DFT results

Crystal & Symmetry & Case & Method & Remark & Result & lab value \\
\hline
Suzuki phase Na$_{6}$MnCl$_{8}$ & - & uniaxial strain ∥ [110]: -1.5% & GGA-PBEsol & - & crystal density 2.301 g cm⁻³; mean NN distance 2.658 Å; minimum first-shell distance around Mn 2.523 Å; largest Mn–ligand distance in the first coordination shell 2.527 Å; avg. transverse strain ε$_{T}$ 0.411 % & - \\
Cu2CoSiS4 & I-42m & +0.8% biaxial strain in the (001) plane & optB88-vdW & - & D(E) averaged from about 0.4 eV below to about 0.4 eV above E$_{F}$ 0.378 states/eV per atom; maximum local spin moment 2.092 Bohr magnetons & - \\
tetragonal TiTaRu$_{2}$ intermetallic & P4/mmm, #123 & - & GGA-PBE & doubtful: the average over energy may be far from the value at the Fermi level itself, and can even change the other way & D(E) averaged from about 0.2 eV below to about 0.2 eV above E$_{F}$ 0.808 states/eV per atom & - \\
tetragonal PF$_{4}$Br & P4/nmm, #129 & - & GGA-PBE & - & ΔE$_{f}$ -1.89 eV/atom & - \\
monoclinic SnGeSi$_{2}$O$_{8}$ & C2, #5 & - & LAK & - & theoretical direct band gap 4.064 eV & - \\
orthorhombic Ca$_{2}$InSb (calcium indium antimonide) & Amm2, #38 & - & LDA & - & aggregate shear-wave velocity V$_{S}$ 2.284 km s⁻¹; Θ$_{D}$ (elastic) 248.7 K & - \\
trigonal Bi$_{3}$InGa$_{2}$N$_{6}$ (bismuth indium gallium nitride) & P3m1, #156 & - & PET-OMAD-S (machine-learned potential) & without LO-TO splitting & ω$_{max}$(Γ) 614 cm^-1 & - \\
trigonal InAl$_{2}$P$_{3}$ (indium aluminum phosphide) & P3m1, #156 & -3.6% biaxial strain parallel to (0001), zero out-of-plane strain & GGA-PBEsol & without LO-TO splitting & ω$_{max}$(Γ) 472 cm^-1 & - \\
orthorhombic TaSi$_{4}$C$_{5}$ & Imm2, #44 & - & PET-MAD-S 1.6 (machine-learned potential) & - & bulk modulus B$_{0}$ 208 GPa & - \\
tetragonal lithium aluminide & P4/mmm, #123 & - & PBE+D3(BJ) & doubtful: it includes the strain energy of another functional's geometry & ΔE$_{f}$ -0.13 eV/atom & LiAl (Fd-3m): formation enthalpy = -48.6 kJ/mol, or -0.252 eV/atom (experimental value quoted from Barin's thermochemical tables) \\
tetragonal YCo$_{9}$Si$_{4}$ (yttrium cobalt silicide) & I4/mcm, #140 & - & GGA-PBE & - & lattice parameter along the a axis 7.694 Å; unit cell dimension c 11.43 Å & a = 7.754 Å (single crystal, 295 K, single-crystal X-ray diffraction) \\
trigonal Rb$_{4}$TiPtCl$_{12}$ (rubidium titanium platinum chloride) & P$\bar{3}$m1, #164 & - & PET-MAD-S 1.6+D3(BJ) (machine-learned potential) & - & shear modulus (VRH average) 7.99 GPa; isotropic Young's modulus in the Voigt–Reuss–Hill (VRH) scheme 20.79 GPa; elastic constant C$_{11}$ 42.10 GPa; elastic constant C$_{12}$ 12.68 GPa; elastic constant C$_{13}$ 5.82 GPa; elastic constant C$_{33}$ 28.57 GPa & - \\